First-principles data

Within MACE-MPA-0 (machine-learned potential), trigonal TiNb2N3 (P-3m1) is found to have an elastic constant C44 of 173.1 GPa, a VRH Poisson's ratio of 0.333, an aggregate compressional wave velocity VP of 7.848 km/s, an isotropic aggregate VS of 3.931 km/s and a θD from the mean sound velocity of 600.5 K.
HfTi3O8 (Immm) (+1.5% uniaxial strain along [010]) was studied in GFN1-xTB (tight binding), where its harmonic mean of the directional hole effective masses equals 0.810 m_e, its E_strain equals 1.641 meV atom⁻¹ and its stress along the uniaxial loading direction (positive for tension) equals 3.560 GPa.
cubic perovskite SrTiO3 (+0.75% (001) biaxial strain) was studied in hybrid DFT (HSE06), where its calculated energy band gap equals 3.3 eV. In experiments on unstrained SrTiO3 (perovskite, Pm-3m), the band gap is 3.25 eV (indirect).
tetragonal Sr2HfRuO6 (I4/m) (+2% equibiaxial strain in (001), other strain components zero) was studied in MACE-MPA-0 (machine-learned potential), where its E_strain equals 10.93 meV atom⁻¹ and its average in-plane stress (σxx + σyy)/2 (tensile > 0) equals 6.379 GPa.
Within DFT (PBE), a two-dimensional structure of BSb (-1% in-plane biaxial strain) is found to have a VBM depth below vacuum of 4.6 eV.
monoclinic EuCaMn4P4 (P2/m) was studied in MACE-MPA-0 (machine-learned potential), where its K0 equals 71 GPa.
Within MACE-MPA-0 (machine-learned potential), monoclinic LiAgTaNbO6 (C2) is found to have a cell volume per atom of 14 A^3/atom.
β′-CuZn was studied in DFT (r2SCAN), where its electronic density of states near the Fermi level (within about 0.2 eV) equals 0.236 states/eV per atom and its mean Fermi velocity ⟨vF⟩ equals 14.06 10⁵ m/s.
Within MACE-MPA-0 (machine-learned potential), Sc2InGaO6 (R3) (+2.4% uniaxial strain along [11-20]) is found to have a cell volume per atom of 12 A^3/atom.
AgAlO2 (R3m) (at 1.5 GPa) was studied in RPBE+D3+SOC (remark: doubtful), where its harmonic mean of the directional hole effective masses equals 1.422 m_e.
Within DFT (r2SCAN), tetragonal CdSb (P4/mmm) is found to have an electronic density of states near the Fermi level (within about 0.2 eV) of 0.449 states/eV per atom.
Within PET-OMAD-S (machine-learned potential), monoclinic CdSn2O3 (C2/m) (+2.4% uniaxial deformation along [010], cell otherwise fixed) is found to have an E_strain of 4.718 meV atom⁻¹ and a stress along the uniaxial loading direction (positive for tension) of 3.513 GPa.
Within DFT (PBE), rhombohedral Ag3CuI4 (R-3m) is found to have a lowest optical-branch frequency at the BZ center (negative for an imaginary mode) of -39.15 cm-1.
hexagonal Cs6CuAgO2 (P-6m2) (-1.5% (0001) biaxial strain) was studied in DFT (PBEsol), where its E_strain equals 1.410 meV atom⁻¹ and its average in-plane stress (σxx + σyy)/2 (tensile > 0) equals -0.340 GPa.
Within HSE06@PBE, moschelite (HgI) is found to have a calculated direct band gap of 2.600 eV.
Within DFT (PBE), YF3 (Pnma) (+3% biaxial strain in the (001) plane) is found to have a largest Y–ligand distance in the first coordination shell of 2.410 Å and a strain component in the direction normal to (001) of -7.395 %.
Within AM05, tetragonal ZrS2 (P42/nmc) is found to have a cell volume per atom of 20 A^3/atom.
Within TPSS, rhombohedral ordered Sn0.3Ge0.6Si0.1 (R3m) (-1% (0001) biaxial strain) is found to have an electronic density of states near the Fermi level (within about 0.2 eV) of 0.044 states/eV per atom.
tetragonal ScYAlN3 (I4mm) was studied in DFT (PBE), where its crystal density equals 4.676 g/cm^3, its average nearest-neighbour interatomic distance equals 2.069 Å, its a-axis length equals 3.267 Å, its unit-cell edge length c equals 13.50 Å and its mean distance between the yttrium site and the 6 closest atoms equals 2.335 Å.
orthorhombic ordered Zr0.125Ti0.875Si (Pmmm) (uniaxial [100] strain of +2%) was studied in DFT (PBEsol), where its a-axis length equals 4.242 Å, its lattice parameter b equals 7.275 Å, its unit-cell edge length c equals 7.602 Å, its crystal density equals 4.608 g/cm^3, its average nearest-neighbour interatomic distance equals 2.602 Å and its shortest bond length from Si to its first coordination sphere equals 2.566 Å.
tetragonal MgSn5O6 (P4mm) (+0.75% (001) biaxial strain) was studied in r2SCAN+rVV10, where its me* equals 0.37 m_e.
Within AM05, wurtzite InP is found to have a Hill-averaged shear modulus GH of 32.17 GPa, a VRH Young's modulus of 82.62 GPa, an elastic constant C11 of 110.3 GPa, an elastic constant C12 of 45.74 GPa and an elastic constant C13 of 33.92 GPa. In experiments on InP (F-43m), the shear modulus is 34 GPa. In experiments on InP (zincblende, F-43m), the Young's modulus is 92 GPa (single crystal, 300 K, any direction within (111) plane, derived from measured elastic constants, ultrasound velocity).
rhombohedral InGa2AlO6 (R3) was studied in SevenNet-l3i5 (machine-learned potential), where its elastic constant C44 equals 69.80 GPa, its VRH Poisson's ratio equals 0.310, its aggregate compressional wave velocity VP equals 7.030 km/s, its isotropic aggregate VS equals 3.687 km/s and its θD from the mean sound velocity equals 561.1 K.
rhombohedral PbSnPAs (R3m) (at the lattice parameters of PbSnPSb) was studied in PBE+D3(BJ) (remark: without LO-TO splitting), where its highest-frequency Γ mode without LO–TO splitting equals 344 cm-1.
Within DFT (PBEsol), cubic NaSr2O6Br (Fm-3m) (at the lattice parameters of NaSr2O6I) is found to have an average nearest-neighbour interatomic distance of 2.063 Å and a mean distance between the bromine site and the 6 closest atoms of 1.804 Å.
Within DFT (PBEsol), orthorhombic BaAg2TiSe4 (I222) (+1% (001) biaxial strain) is found to have a largest Se–ligand distance in the first coordination shell of 2.537 Å and a strain component in the direction normal to (001) of -0.950 %.
Within DFT (LDA), monoclinic RbSO2F (P21/m) (-1% (001) biaxial strain) (remark: doubtful: the result may have an error that comes from the set-up or the analysis) is found to have a me* of 1.59 m_e.
Within r2SCAN+rVV10, hexagonal V2STe2 (P-6m2) is found to have a net spin moment of 0.6 μB per atom.
rhombohedral LiBiO2 (R-3m) was studied in DFT (LDA), where its E_form equals -1.6 eV per atom.
Within SevenNet-0 (machine-learned potential), MnP-type FeP (Pnma) (remark: doubtful: it relaxed to a cell whose proportions differ from the given one's by over 8%) is found to have a cell volume per atom of 11 A^3/atom. In experiments on it, the volume is 11.80 Å³/atom (diffraction).
A two-dimensional structure of CdSnBr6 (at the lattice parameters of ZnSnBr6) was studied in DFT (PBE), where its calculated energy band gap equals 2.0 eV.
Within WC, tetragonal Cu3Co2Ni (P4/mmm) is found to have a net spin moment of 0.6 μB per atom.